We ran DFT-PBEsol on substitutional platinum on the cobalt site (site 2 of 3) in VCo₇ (P6̄m2) (1 in 21) (remark: doubtful) and found that its substitution energy is -0.27 eV. We ran PET-OMat-S (machine-learned potential) on Mn₂AuN (R3̄m) and found that its volume is 11.9 Å³ per atom. We ran HISS on a thin film exposing the (010) face of CaAgGe₂ (about 8 Å thick (on the ordered crystal's own axes), with Au for the outermost Ag) and found that its calculated band gap is 0.00 eV. We ran optB88-vdW on the (0 1 0) face of MgIn₃Sn₂ (Cmmm) (14.3 Å film) (remark: doubtful) and found that its density of states within about 0.2 eV of the Fermi level is 0.518 states/eV per atom. We ran DFT-HSE06 on CsGaSe₂ (C2/c) and found that its lattice constant a is 7.935 Å, its lattice constant b is 12.71 Å, its lattice constant c is 6.212 Å, its density is 4.157 g/cm³, its mean distance to the nearest neighbour is 2.775 Å and its β of the conventional cell is 113.2 °. As measured, it has a = 7.646, b = 12.534, c = 6.163 Å (single crystal, 123 K, single-crystal X-ray diffraction, on the paper's own axes). We ran DFT-r2SCAN on the (101) surface of Mg3PtAu2 (P4/mmm) (6.0 Å film) and found that its mean distance to the nearest neighbour is 2.690 Å, its distance between the film's outermost nuclei is 5.291 Å and its shortest distance between two atoms is 2.620 Å. When a thin film exposing the (100) face of Co₂PtNi₃Al₆ (about 12 Å thick ({102} on the underlying tetragonal axes)) is calculated with HSE12, the calculated band gap is 0.00 eV. We ran TASK on the (0 1 0) face of Pb₄AsI₅ (C2/m) (8.9 Å film) and found that its calculated band gap is 2.28 eV. When the (010) surface of Ag5SnSe6 (C2/m) (17.3 Å film) is calculated with OFR2 (remark: doubtful: it includes the strain energy of another functional's geometry), the surface energy is 0.53 J/m². We ran DFT-PBEsol on a neutral phosphorus-on-aluminum antisite in Ga₃AlP₂Sb₂ (P3m1) (32-atom cell, from the pure elements) and found that its defect formation energy is 1.54 eV. We ran DFT-r2SCAN on Sr₂Ag₂TeSBr₂ (Imma) and found that its volume is 26.9 Å³ per atom. When the (0 1 0) face of HfTiMo₂N₄ (C2/m) (7.2 Å film) is calculated with DFT-r2SCAN, the surface energy is 2.43 J/m². When LaUAs₂ (P4/mmm) is calculated with PBEsol+D3(BJ) (remark: doubtful: it includes the strain energy of another functional's geometry), the energy of formation is -0.89 eV per atom. We ran DFT-PBEsol on Rh3Ni (I4/mmm) (remark: without LO-TO splitting) and found that its top optical phonon is 251 cm⁻¹. When Hf4GeC2P (P-6m2) is calculated with DFT-PBEsol (remark: without LO-TO splitting), the top optical phonon is 565 cm⁻¹. When PtCu6 (R-3m) is calculated with MEAM (force field), the elastic constant C11 is 257.1 GPa, the elastic constant C12 is 115.1 GPa, the elastic constant C13 is 60.07 GPa, the elastic constant C33 is 309.5 GPa and the elastic constant C44 is 16.48 GPa. We ran DFT-r2SCAN on the (112̄0) face of Cd₃ZnS₂Te₂ (P3m1) (8.5 Å film) and found that its calculated band gap is 2.02 eV. When a thin film exposing the (101) face of BaRu₂As₂ (about 8 Å thick (on the ordered crystal's own axes), with P for the outermost As) is calculated with BLYP, the density of states within about 0.2 eV of the Fermi level is 0.838 states/eV per atom. We ran rev-vdW-DF2 on a two-dimensional structure of hexagonal ZIS (P6₃mc) (1 layer) and found that its mean distance to the nearest neighbour is 2.434 Å, its height between the outermost atoms is 9.551 Å and its lattice constant a is 3.893 Å. When the (0 1 0) face of Mg₅VRh₆ (Cmmm) (19.4 Å film) is calculated with DFT-PBEsol, the work function is 3.99 eV. We ran DFT (LDA) on keatite (silicon dioxide) (remark: doubtful: it includes the strain energy of another functional's geometry) and found that its energy of formation is -3.15 eV per atom. In the lab, SiO2 (cristobalite) shows a formation enthalpy of -909.5 kJ/mol (298 K). When the (0 1 0) face of rhodium sesquioxide(II) (7.7 Å film) is calculated with vdW-DF2, the work function is 5.76 eV. We ran HSE12 on a neutral Te vacancy (next to 1 Ge, 1 Sb and 2 Sc) in ScGeSbTe4 (P1) (28-atom cell) and found that its calculated widest gap near the Fermi level is 0.322 eV and its calculated gap between filled and empty levels is 0.322 eV. When Hf₂AlN (R3̄m) is calculated with optB88-vdW, the density of states within about 0.4 eV of the Fermi level is 0.348 states/eV per atom. We ran DFT-r2SCAN on a thin film exposing the (010) face of Ag₃O₄ (silver(II,III) oxide) (about 9 Å thick, with N for the outermost O) and found that its work function is 5.55 eV. When Pb substituting for In in Y4Zn3In (R-3m) (1 in 4) is calculated with DFT-PBEsol, the density of states within about 0.4 eV of the Fermi level is 0.790 states/eV per atom. When Li₃CuCl₄ (R3m) is calculated with r²SCAN+D3(BJ), the hole mass (harmonic mean over directions) is 1.681 m_e. When the (100) surface of KNa2P (Pmmn) (4.9 Å film) is calculated with HSE12, the calculated band gap is 0.84 eV. We ran DFT-HSE06 on As substituting for Ge in ScGe (Cmcm) (7.14% As) and found that its density of states within about 0.4 eV of the Fermi level is 0.376 states/eV per atom. We ran HISS on the (1 0 0) face of YFe₂Ge₂ (I4/mmm) (5.9 Å film) and found that its calculated band gap is 0.00 eV. In the lab, bulk YFe2Ge2 (I4/mmm) shows a band gap of 0 eV (a metal, no gap). When substitutional zinc on the platinum site (site 2 of 2) in D024 TiPt₃ (P6₃/mmc) (1 in 24) is calculated with DFT-r2SCAN, the lattice constant a is 5.543 Å, the lattice constant c is 9.058 Å, the mean distance from the doped site to its 12 nearest neighbours is 2.762 Å and the change in volume per atom is -0.197 %. When substitutional tungsten on the tantalum site in Ta₄AlSi (I422) (1 in 16) is calculated with DFT-HSE06, the substitution energy is 0.81 eV.